Calculated properties

compound; space group; case; theory; result; lab value
Mn₄N; Pm3̄m, cubic; -; DFT-PBEsol; magnetic moment 0.31 μB/atom; net moment 0.22 μB/atom (on a bulk sample)
Al₃B₅N₈; Cm, monoclinic; +1% axial strain in the [100] direction; DFT-PBEsol; electron effective mass 0.42 m_e; -
10H-SiC; P3m1, trigonal; +1.2% axial strain in the [11̄00] direction; GFN1-xTB (tight binding); volume 11.4 Å³/atom; unstrained SiC (P3m1): volume 10.34 Å³/atom (diffraction)
Ag5LiF6; P-3m1; -1% biaxial strain in the (0001) plane; DFT-PBE; volume 13.7 Å³/atom; -
CsHgAs3O6; R3; -; r2SCAN+D3(BJ); electron effective mass 1.00 m_e; -
Al₄PAs₃; P3m1, trigonal; -; GFN1-xTB (tight binding); "shear modulus (Hill average) 30.08 GPa; Young's modulus (Hill average) 78.64 GPa; elastic constant C11 111.7 GPa; elastic constant C12 53.04 GPa; elastic constant C13 36.48 GPa; elastic constant C33 136.4 GPa"; -
NaBr; Cmcm, orthorhombic; -; GLLB-SC; computed band gap 7.58 eV; NaBr (NaCl structure, Fm-3m): band gap 7.5 eV (approximate value)
Sn3GeO8; Immm; +1.5% biaxial strain in the (100) plane; DFT-r2SCAN; "longest distance from Ge to its first shell of neighbours 2.003 Å; strain normal to the (100) plane -0.936 %"; -
HfSiS₄; I4̄m2, tetragonal; external pressure of 5 GPa; BLYP; computed smallest direct gap 1.103 eV; -
TaSe₂; -; atomically thin sheet, +1.5% uniaxial strain along the shortest lattice vector, other dimensions fixed; DFT-PBEsol; "density of states within about 0.2 eV of the Fermi level 0.788 states/eV per atom; energy relative to the unstrained cell 2.415 meV/atom; uniaxial stress, positive in tension 1.492 N/m"; -
AlIn₂YN₄; I4/mmm, tetragonal; external pressure of 8 GPa; DFT-PBE; volume 12.0 Å³/atom; -
NiSm₂AsP; P6₃/mmc, hexagonal; -; DFT-PBE; volume 21.3 Å³/atom; -